Computed values

Within r²SCAN, triclinic TiMn₃Si₈B₄₈ (space group No. 1) is found to have a net magnetization of 0.00 μ_B/atom.

Mn2FeN2 (space group I4/mmm) was studied in r²SCAN, where its E_form equals -0.46 eV/atom.

Within diffusion Monte Carlo on cohesion (with LDA's fixed nodes, against r2SCAN+rVV10), CdI2-type SiS2 (space group P-3m1) is found to have a ΔE_coh (DMC − DFT) of -0.22 eV/atom.

Within PBEsol+DMFT at 600 K with a fixed double counting, paramagnetic, Ni3Pd2 (space group R-3m) (double counting: fixed, bands: pbesol, kelvin: 600) is found to have a DMFT bandgap Eg in the PM phase of 0.0 eV, a mass enhancement m*/m from DFT+DMFT of 2.33, a coefficient of the T-linear electronic heat capacity per formula unit in DMFT of 100.2 mJ/(mol K²), a max. long-lived local moment mz (DMFT, PM phase) of 0.55 μ_B and a maximum DMFT instantaneous local moment √⟨m_z²⟩ of 1.07 μ_B.

In experiments on BPO4 (I-4), the bulk modulus is 56 GPa (powder, high-pressure X-ray diffraction). quartz-type BPO₄ was studied in r²SCAN, where its bulk modulus B equals 96 GPa.

orthorhombic Lu₂Co₃NiTl₂ (space group No. 25) (double counting: fixed, kelvin: 600) was studied in PBEsol+DMFT at 600 K with a fixed double counting, paramagnetic, where its DMFT bandgap Eg in the PM phase equals 0.0 eV, its mass enhancement m*/m from DFT+DMFT equals 2.50, its coefficient of the T-linear electronic heat capacity per formula unit in DMFT equals 83.8 mJ/(mol K²), its max. long-lived local moment mz (DMFT, PM phase) equals 0.94 μ_B and its maximum DMFT instantaneous local moment √⟨m_z²⟩ equals 1.63 μ_B.

Within r2SCAN+rVV10, orthorhombic Y₂ZnNiSe₅ (space group No. 36) is found to have a largest site-resolved magnetic moment of 1.38 μ_B, a magnetization of 0.00 T and a lowest energy among non-FM spin configurations, referenced to FM of -18 meV per magnetic atom.

Within r²SCAN, monoclinic NaNi₄O₈ (space group No. 12) is found to have a V/N of 11.8 Å³/atom.